LDA gives Co4GeSi3 [R3] (+2% uniaxial strain along [11-20], other dimensions held) an E_strained − E_unstrained of 4.905 meV atom⁻¹ and a uniaxial stress (tension positive) of 7.199 GPa.
PBE gives zincblende InSb (-2% biaxial strain in the (111) plane) an atomic volume of 35 A^3/atom. In the lab, unstrained InSb (F-43m) shows a volume of 34.12 Å³/atom (diffraction).